SOGGA11 run on V4Co5Sb5 (No. 82), neutral Co monovacancy (v(Co)) (7-fold site), 28-atom cell, μ_i = μ_i(pure element) (remark: doubtful: it includes the strain energy of another functional's geometry) finished: energy of formation = 1.7 eV
PET-OMAD-S (machine-learned potential) run on Ti2NbIn (Fm-3m) finished: formation energy = -0.1 eV/atom
AM05 run on Zr3C2O(0 1 0) surface (No. 12), slab thickness = 4.9 Å finished: workfunction = 2.6 eV
LAK run on Sb2STe2, 2D sheet (remark: doubtful) finished: valence band maximum below the vacuum level = 5.4 eV
mTASK run on NbMoS3Se, Br substituting for Se in a sheet, 1 in 6 finished: theoretical largest eigenvalue gap in the neighborhood of the Fermi level = 1.167 eV, theoretical energy separation between the highest filled and lowest empty states = 0.000 eV
HSEsol run on CsPb2Cl5 (No. 71) finished: theoretical smallest direct gap = 4.424 eV
HSE06 run on D022 TaAl3 (No. 139), As on the Al site (AsAl) (site 2 of 2), substituted fraction x = 1/27 finished: substitution energy E_sub = 1.4 eV
mBEEF run on Mg4PtSn (No. 166), In on the Mg site (InMg) (10-fold site), 6.25% In-doped (remark: doubtful: the k-mesh, or the interpolation on it, may be too coarse) finished: DOS near E_F (about ±0.4 eV) = 0.353 states/eV per atom
PBEsol run on chalcopyrite AgAlTe2, Sn on the Te site (SnTe), substituted fraction x = 1/16 finished: theoretical largest eigenvalue gap in the neighborhood of the Fermi level = 0.459 eV, theoretical energy separation between the highest filled and lowest empty states = 0.420 eV; vs experimental value: undoped AgAlTe2 (I-42d): band gap 2.3 eV
r2SCAN+D3(BJ) run on β-V2O5 (No. 11), Ge on the O site (Ge(O)) (site 5 of 5), substituted fraction x = 1/20 (remark: doubtful: differences from other cells or methods may come from unequal k-meshes, smearings or other settings) finished: largest local magnetic moment (spin contribution) = 0.831 μB
r2SCAN+D3(BJ)-ATM run on Mg4Sc3Ag (No. 123), Hf on the Sc site (HfSc) (14-fold site), substituted fraction x = 1/12 finished: DOS near E_F (about ±0.4 eV) = 0.747 states/eV per atom
HSE06 run on YAgSn(10-10) surface (No. 186), slab thickness = 12.1 Å finished: theoretical band gap = 0.0 eV
LDA run on Ge8SiC (No. 44), neutral Ge monovacancy (VGe) (site 7 of 8), 50-atom cell, μ_i = μ_i(pure element) (remark: doubtful: it includes the strain energy of another functional's geometry) finished: energy of formation = 2.1 eV
HSE06 run on In3Al2P3Sb2(11-20) surface (No. 160), slab thickness = 6.3 Å finished: theoretical band gap = 0.9 eV
HSE06 run on A15 Ti3Pd, Pt on the Pd site (PtPd), substituted fraction x = 1/8 finished: substitution energy E_sub = -1.3 eV
PBEsol run on MgMnIn4Se5S3 (No. 1) finished: DOS near E_F (about ±0.4 eV) = 0.138 states/eV per atom, spin polarization P close to the Fermi level = 59.43 %, largest local magnetic moment (spin contribution) = 4.064 μB, excess enthalpy over a mechanical mixture of R3m MgMnIn4S8 and R3m MgMnIn4Se8 = 12.04 meV/atom
r2SCAN run on TaNb4Se4 (No. 87) finished: density ρ = 8.475 g/cm^3, mean NN distance = 2.636 Å, a = 9.961 Å, cell parameter along the c axis = 3.430 Å, average distance from Nb to its 7 nearest neighbors = 2.721 Å, average distance from Ta to its 7 nearest neighbors = 2.871 Å
HSE06 run on CuSnBiTe3 (No. 11) finished: theoretical band gap = 0.0 eV
LDA run on CdSnS2 (No. 123), neutral native Cd interstitial (Cd(i)), 32-atom simulation cell finished: DOS near E_F (about ±0.4 eV) = 0.200 states/eV per atom
PBEsol run on Co3Pt5 (No. 123) finished: minimum optical phonon frequency ω_min at the Γ point (imaginary modes negative) = 54.27 cm⁻¹
r2SCAN+rVV10 run on TaSnPtS6 (No. 8), 2D sheet, 2 layers thick finished: mean NN distance = 2.429 Å, z_max − z_min of the atomic positions = 8.608 Å, average layer-to-layer distance = 5.731 Å
LDA run on GeSb2Te4 (No. 160) finished: theoretical largest eigenvalue gap in the neighborhood of the Fermi level = 0.314 eV, theoretical energy separation between the highest filled and lowest empty states = 0.314 eV
HSE06 run on InGa2Al3P6 (No. 5) finished: formation energy = -0.6 eV/atom
SevenNet-l3i5 (machine-learned potential) run on Sc3In3Sb2Te4 (No. 2) finished: formation energy = -0.7 eV/atom